{"formula": "barium orthosilicate", "sg": "P-3m1", "xc": "r²SCAN", "volume [Å³ per atom]": 17, "measured": "Ba2SiO4 (Pnma): volume 15.84 Å³/atom (diffraction)"}